{"compound": "CsCl-type CsAu", "space_group": "Pm-3m", "method": "LDA", "bulk modulus [GPa]": 21}
{"compound": "Sr2FeOsO6", "space_group": "Fm-3m, No. 225", "method": "PET-OMat-S (machine-learned potential)", "bulk modulus [GPa]": 146}
{"compound": "ordered BaHf0.5Zr0.5O3", "space_group": "P4/mmm, No. 123", "method": "PBE+D3(BJ)-ATM", "bulk modulus [GPa]": 158}
{"compound": "MgSnN2", "space_group": "P3m1, No. 156", "method": "PBE+D3(BJ)", "bulk modulus [GPa]": 112}
{"compound": "TaAs2", "space_group": "I4/mmm, No. 139", "method": "PBE", "bulk modulus [GPa]": 143}
{"compound": "hcp Al", "space_group": "P63/mmc, No. 194", "method": "PBE", "bulk modulus [GPa]": 78, "experiment": "Al (Fm-3m): bulk modulus 72.2 GPa (isothermal)"}
{"compound": "TiS2", "space_group": "Pa-3, No. 205", "method": "LDA", "bulk modulus [GPa]": 121, "experiment": "TiS2 (P-3m1): bulk modulus 45.9 GPa"}
{"compound": "InGaAlAs3", "space_group": "P3m1, No. 156", "method": "GFN1-xTB (tight binding)", "bulk modulus [GPa]": 60}
{"compound": "As2Se5", "space_group": "Fdd2, No. 43", "method": "rev-vdW-DF2", "remark": "doubtful: it relaxed to a cell whose proportions differ from the given one's by over 8%", "bulk modulus [GPa]": 8}
{"compound": "ordered AlP0.2As0.8", "space_group": "Cm, No. 8", "method": "MACE-MPA-0 (machine-learned potential)", "bulk modulus [GPa]": 87}
{"compound": "corundum-type In2O3", "space_group": "R-3c, No. 167", "method": "PBE", "bulk modulus [GPa]": 150, "experiment": "bulk modulus 176 GPa (powder, room-temperature X-ray diffraction in a diamond anvil cell)"}
{"compound": "SnOS", "space_group": "P213", "method": "PBE", "bulk modulus [GPa]": 89}
{"compound": "BaCaV2O6", "space_group": "P4/mmm", "method": "SevenNet-0 (machine-learned potential)", "bulk modulus [GPa]": 146}
{"compound": "In2CTe", "space_group": "R-3m, No. 166", "method": "PET-OMAD-S (machine-learned potential)", "bulk modulus [GPa]": 80}
{"compound": "4H-ZnS", "system": "P63mc (form 2) before relaxation", "method": "Stillinger-Weber (force field)", "bulk modulus [GPa]": 80, "experiment": "ZnS (zincblende, F-43m): bulk modulus 75 GPa"}
{"compound": "zinc-blende AlN", "system": "in the unit cell of GaN", "method": "r2SCAN", "bulk modulus [GPa]": 145, "experiment": "unstrained AlN (hexagonal, P63mc): bulk modulus 207.9 GPa"}
{"compound": "Pt3Fe", "space_group": "Pm-3m, No. 221", "system": "in the unit cell of Pt3Sn", "method": "PBE", "bulk modulus [GPa]": 117}
{"compound": "w-BN", "space_group": "P63mc", "method": "PET-OMAD-S (machine-learned potential)", "bulk modulus [GPa]": 365, "experiment": "bulk modulus 400 GPa (wurtzite, 300 K)"}
{"compound": "Al3PAsSb", "space_group": "P3m1", "method": "r2SCAN", "bulk modulus [GPa]": 71}
{"compound": "fluorite-type AuIn2", "method": "PBEsol", "bulk modulus [GPa]": 71}
{"compound": "Ga2AlAs2Sb", "space_group": "P3m1, No. 156", "method": "LDA", "bulk modulus [GPa]": 66}
{"compound": "Fe2Au3Ni3", "space_group": "P-4m2, No. 115", "method": "MACE-MPA-0 (machine-learned potential)", "bulk modulus [GPa]": 162}
{"compound": "ordered ZnS0.75Te0.25", "space_group": "P3m1, No. 156", "method": "MACE-MPA-0 (machine-learned potential)", "bulk modulus [GPa]": 57}
{"compound": "Sc2GaN3", "space_group": "P-3m1, No. 164", "method": "PBE", "bulk modulus [GPa]": 200}